{"formula": "Th3RuAsO4Te", "sg": "P4/nmm", "case": "no spin", "xc": "r2SCAN meta-GGA", "volume [A^3/atom]": 18.5}
{"formula": "Pt3H2", "sg": "R-3c", "xc": "r2SCAN meta-GGA", "volume [A^3/atom]": 10.8}
{"formula": "Al2Zr5O13", "sg": "P2/m", "xc": "r2SCANh", "volume [A^3/atom]": 17.7}
{"formula": "Re3CoOs", "sg": "P2_1/m", "xc": "r2SCANh", "volume [A^3/atom]": 13.7}
{"formula": "SnSbSe3", "sg": "P21/m", "xc": "r2SCAN+rVV10", "volume [A^3/atom]": 27.9}
{"formula": "FeMoO3", "sg": "R32", "xc": "r2SCAN+U", "volume [A^3/atom]": 11.1}
{"formula": "LaSbSiO6", "sg": "P2_1/m", "xc": "r2SCAN meta-GGA", "volume [A^3/atom]": 13.4}
{"formula": "Rh3Ge2Sb", "sg": "P6/mmm", "xc": "vdW-DF-cx", "volume [A^3/atom]": 17.1}
{"formula": "Ta3VB8", "sg": "P6/mmm", "xc": "r2SCAN meta-GGA", "volume [A^3/atom]": 8.8}
{"formula": "ScCu3Ga2", "sg": "P6_3/mmc", "xc": "r2SCAN meta-GGA", "volume [A^3/atom]": 14.4}
{"formula": "Ta3Nb2C4N", "sg": "C2/m", "xc": "r2SCAN meta-GGA", "volume [A^3/atom]": 11.1}
{"formula": "Fe14GaAl", "sg": "Cmmm", "xc": "r2SCAN meta-GGA", "volume [A^3/atom]": 11.9}
{"formula": "CoNiP4", "sg": "P2/m", "xc": "r2SCAN meta-GGA", "volume [A^3/atom]": 13.4}
{"formula": "La2MoO6", "sg": "I-42m", "xc": "r2SCANh", "volume [A^3/atom]": 16.5, "experiment": "volume 14.85 Å³/atom (diffraction)"}
{"formula": "WMoO4", "sg": "P2/c", "xc": "r2SCAN+U", "volume [A^3/atom]": 11.7}
{"formula": "arsenic(III) selenide", "sg": "C2", "xc": "r2SCAN+rVV10", "volume [A^3/atom]": 26.7, "experiment": "As2Se3 (P21/c): volume 25.62 Å³/atom (diffraction)"}
{"formula": "Mo3N2", "sg": "Fddd", "xc": "vdW-DF-cx", "volume [A^3/atom]": 11.0}
{"formula": "ZrNb3V7Mo", "sg": "R3m", "xc": "r2SCAN meta-GGA", "volume [A^3/atom]": 15.6}
{"formula": "NiPd3O6", "sg": "Pbam", "xc": "r2SCAN+U", "volume [A^3/atom]": 10.9}
{"formula": "Th3P4-type Th3Sb4", "xc": "HSEsol", "volume [A^3/atom]": 29.1, "experiment": "volume 29.51 Å³/atom (diffraction)"}
{"formula": "Y3SnSe2", "sg": "C2/c", "xc": "r2SCAN meta-GGA", "volume [A^3/atom]": 26.2}
{"formula": "Ba4HfBi4", "sg": "P-43n", "xc": "r2SCAN+rVV10", "volume [A^3/atom]": 43.1}
{"formula": "Lu4SiSe3", "sg": "I4/mmm", "xc": "r2SCAN meta-GGA", "volume [A^3/atom]": 22.6}
{"formula": "U4WMo", "sg": "P6/mmm", "xc": "DFT-LDA", "volume [A^3/atom]": 17.4}